Experiment gives YS (Fm-3m) a shear modulus of 48.9 GPa (from the elastic constants, on a single crystal), a Young's modulus of 125.5 GPa (single crystal, isotropic average of ultrasonic single-crystal elastic constants), a C11 of 250 GPa and a C12 of 20 GPa. hybrid DFT (HSE06) gives rock-salt YS (space group Fm-3m) a density of states within about 0.2 eV of the Fermi level of 0.406 states/eV per atom, a mean Fermi velocity of 9.703 10⁵ m/s, a shear modulus (Hill average) of 44.13 GPa, a Young's modulus (Hill average) of 115.6 GPa, an elastic constant C11 of 244.0 GPa and an elastic constant C12 of 29.93 GPa.
DFT (PBEsol) predicts that tetragonal Pt3AgCd2 (space group P4/mmm) (lattice fixed to that of Pt3AgZn2) has a density of states within about 0.2 eV of the Fermi level of 0.291 states/eV per atom.
DFT (PBEsol) predicts that rhombohedral In2Ga3NSb4 (space group R3m) has a density of states within about 0.2 eV of the Fermi level of 0.224 states/eV per atom.
DFT (r2SCAN) gives tetragonal Mn2In3 (space group P4/m) (lattice fixed to that of Ti2In3) a density of states within about 0.2 eV of the Fermi level of 0.555 states/eV per atom, a spin polarisation near the Fermi level of -35.95 % and a largest spin moment on one atom of 4.125 μB.
DFT (r2SCAN) gives tetragonal GdCr2Ge2 (space group I4/mmm) (lattice fixed to that of NpCr2Ge2) a density of states within about 0.2 eV of the Fermi level of 0.384 states/eV per atom, a spin polarisation near the Fermi level of -17.36 % and a largest spin moment on one atom of 6.834 μB.
DFT (r2SCAN) gives tetragonal ScNb4Fe5 (space group P4/mmm) (uniaxial strain ε = +2.4% along [100]) a density of states within about 0.2 eV of the Fermi level of 0.699 states/eV per atom, a spin polarisation near the Fermi level of 51.12 % and a largest spin moment on one atom of 1.652 μB.
DFT (r2SCAN) predicts that trigonal Hf2ZnNi3Al2 (space group P3m1) has a density of states within about 0.2 eV of the Fermi level of 0.459 states/eV per atom.
hybrid DFT (HSE06) predicts that tetragonal VPt5Ag2 (space group I4/mmm) has a density of states within about 0.2 eV of the Fermi level of 0.640 states/eV per atom.
r2SCAN+D3(BJ) predicts that monoclinic NbW2S3Te3 (space group Cm) (+2.4% (100) biaxial strain) has a density of states within about 0.2 eV of the Fermi level of 0.346 states/eV per atom, an energy relative to the unstrained cell of 7.059 meV/atom and a mean in-plane stress, positive in tension of 1.984 GPa.
SCAN+rVV10 gives A15 V3Co (uniaxial strain ε = +3% along [110]) (remark: doubtful: the average over energy may be far from the value at the Fermi level itself, and can even change the other way) a density of states within about 0.2 eV of the Fermi level of 0.655 states/eV per atom.
vdW-DF2 predicts that orthorhombic Hf5Pd (space group Cmmm) (uniaxial strain ε = +1% along [100]) has a density of states within about 0.2 eV of the Fermi level of 1.415 states/eV per atom, an energy relative to the unstrained cell of 0.848 meV/atom and a uniaxial stress, positive in tension of 1.109 GPa.
DFT (LDA) predicts that tetragonal PdNiInSn (space group P4mm) (lattice fixed to that of PdNiInBi) has a density of states within about 0.2 eV of the Fermi level of 0.426 states/eV per atom and a mean Fermi velocity of 6.381 10⁵ m/s.
MS1 gives monoclinic Si2CGe (space group C2/m) (remark: doubtful: a label or description may not fit the structure that was computed) a density of states within about 0.2 eV of the Fermi level of 0.248 states/eV per atom.
WC gives hexagonal Hf6PtAl2 (space group P-62m) ([1-100] axis strained by +1.6%, remaining dimensions unchanged) a density of states within about 0.2 eV of the Fermi level of 0.878 states/eV per atom.
DFT (PBEsol) predicts that PdIr2Si2 (space group P-3m1) has a density of states within about 0.2 eV of the Fermi level of 0.551 states/eV per atom, an elastic constant C11 of 315.6 GPa, an elastic constant C12 of 214.1 GPa, an elastic constant C13 of 179.4 GPa, an elastic constant C33 of 253.3 GPa and an elastic constant C44 of 17.91 GPa.
DFT (r2SCAN) predicts that trigonal Ta2Cr3C2N3 (space group P3m1) (lattice fixed to that of Ta2Mo3C2N3) has a density of states within about 0.2 eV of the Fermi level of 0.324 states/eV per atom.
MS1 gives monoclinic Au7Al3 (space group C2/m) a density of states within about 0.2 eV of the Fermi level of 0.231 states/eV per atom.
DFT (r2SCAN) predicts that Mo4N3 (space group I4/mmm) has a density of states within about 0.2 eV of the Fermi level of 0.911 states/eV per atom.
MS-B86bl predicts that hexagonal HfRuGe (space group P-6m2) (lattice fixed to that of NbRuGe) has a density of states within about 0.2 eV of the Fermi level of 0.705 states/eV per atom and a mean Fermi velocity of 4.488 10⁵ m/s.
In experiments on unstrained SrRuO3 (Pnma), the ordered moment is 1.4 μB (for Ru, neutron powder diffraction). DFT (r2SCAN) gives SrRuO3 (space group I4/mcm) (+1.2% biaxial strain in the (100) plane) a density of states within about 0.2 eV of the Fermi level of 0.263 states/eV per atom, a spin polarisation near the Fermi level of -79.62 %, a largest spin moment on one atom of 1.453 μB, an energy relative to the unstrained cell of 3.011 meV/atom and a mean in-plane stress, positive in tension of 3.595 GPa.
DFT (PBEsol) predicts that TaNb3AsP3 (space group Cm) has a density of states within about 0.2 eV of the Fermi level of 0.140 states/eV per atom.
DFT (LDA) gives monoclinic Y6C2N (space group C2/m) a density of states within about 0.2 eV of the Fermi level of 0.922 states/eV per atom.
DFT (PBEsol) gives FePbGe (space group Ima2) a density of states within about 0.2 eV of the Fermi level of 0.648 states/eV per atom, a spin polarisation near the Fermi level of -23.40 % and a largest spin moment on one atom of 1.814 μB.
DFT (PBEsol) gives rhombohedral NiSbSn (space group R-3m) (-0.5% (0001) biaxial strain) a density of states within about 0.2 eV of the Fermi level of 0.526 states/eV per atom, an energy relative to the unstrained cell of 0.067 meV/atom and a mean in-plane stress, positive in tension of -0.170 GPa.
SCAN predicts that NaCl-type GaSb has a density of states within about 0.2 eV of the Fermi level of 0.528 states/eV per atom and a mean Fermi velocity of 12.15 10⁵ m/s.
DFT (r2SCAN) predicts that tetragonal HfTiCoIn (space group P4mm) ([110] axis strained by +2%, remaining dimensions unchanged) has a density of states within about 0.2 eV of the Fermi level of 0.827 states/eV per atom, a mean Fermi velocity of 2.539 10⁵ m/s, a spin polarisation near the Fermi level of 11.42 % and a largest spin moment on one atom of 1.302 μB.
LDA+SOC predicts that tetragonal Zr5MoSi4 (space group P4/m) has a density of states within about 0.2 eV of the Fermi level of 0.493 states/eV per atom.
DFT (r2SCAN) predicts that tetragonal PbNiBiF (space group P4/nmm) (uniaxial strain ε = -0.75% along [001]) (remark: doubtful: the k-mesh, or the interpolation on it, may be too coarse) has a density of states within about 0.2 eV of the Fermi level of 0.613 states/eV per atom.
HSEsol+SOC predicts that trigonal Ru2IrO6 (space group P-3m1) (-1.6% (0001) biaxial strain) has a density of states within about 0.2 eV of the Fermi level of 0.289 states/eV per atom.
DFT (PBEsol) gives hexagonal NbAuIn (space group P63/mmc) a density of states within about 0.2 eV of the Fermi level of 0.979 states/eV per atom, a shear modulus (Hill average) of 49.74 GPa, a Young's modulus (Hill average) of 134.9 GPa, an elastic constant C11 of 230.9 GPa, an elastic constant C12 of 151.0 GPa and an elastic constant C13 of 109.7 GPa.
DFT (PBEsol) predicts that tetragonal Mn5FeCo4 (space group P4/mmm) has a density of states within about 0.2 eV of the Fermi level of 0.943 states/eV per atom, a spin polarisation near the Fermi level of 79.99 %, a shear modulus (Hill average) of 113.2 GPa, a Young's modulus (Hill average) of 291.9 GPa, an elastic constant C11 of 325.1 GPa and an elastic constant C12 of 183.9 GPa.
DFT (PBEsol) predicts that cubic CaNiO3 (space group Pm-3m) (remark: doubtful) has a density of states within about 0.2 eV of the Fermi level of 1.132 states/eV per atom, a shear modulus (Hill average) of 32.08 GPa, a Young's modulus (Hill average) of 90.60 GPa, an elastic constant C11 of 184.4 GPa, an elastic constant C12 of 165.7 GPa and an elastic constant C44 of 68.25 GPa.